Simulation summary

Compound  Symmetry  Functional  Volume [Å^3/atom]  measured
Li2BaV2O7  R32  DFT-r2SCAN  17.6  -
La2Ni2Zn  P4/mbm  DFT-r2SCAN  21.1  -
triclinic FrTaSiS<sub>5</sub>  P-1  r²SCAN+rVV10  26.1  -
tetragonal ZrMnFeP<sub>2</sub>  I-4m2  DFT-r2SCAN  12.9  -
rhombohedral Cs<sub>2</sub>Ba(SeO<sub>3</sub>)<sub>2</sub>  R-3m  DFT-r2SCAN  21.8  -
tetragonal Hf<sub>3</sub>NbFe<sub>4</sub>  P4/mmm  DFT-r2SCAN  15.2  -
monoclinic Cs<sub>2</sub>ThPuS<sub>4</sub>  P2/m  r²SCAN+rVV10  30.5  -
NaCdZn2F8  I-4  DFT-r2SCAN  12.3  -
orthorhombic Sr<sub>3</sub>HgIn  Cmcm  DFT-r2SCAN  37.2  -
tetragonal LaHfZn<sub>2</sub>  P4/mmm  DFT-r2SCAN  21.5  -
LaCe3Ac2N6  C2/m  DFT-r2SCAN  18.1  -
monoclinic Fr<sub>2</sub>PbBi<sub>2</sub>  C2/m  r²SCAN+rVV10  45.0  -
cubic Ni<sub>2</sub>FeS<sub>4</sub>  Fd-3m  DFT-r2SCAN  16.0  volume = 15.14 Å³/atom (diffraction)
orthorhombic Sr<sub>3</sub>Pt<sub>4</sub>As<sub>4</sub>  Pmmm  DFT-r2SCAN  21.6  -
triclinic Ag<sub>3</sub>Br<sub>2</sub>Cl<sub>2</sub>  P-1  r²SCAN+rVV10  23.6  -
monoclinic Cs<sub>5</sub>AmO<sub>6</sub>  C2/m  DFT-r2SCAN  23.5  -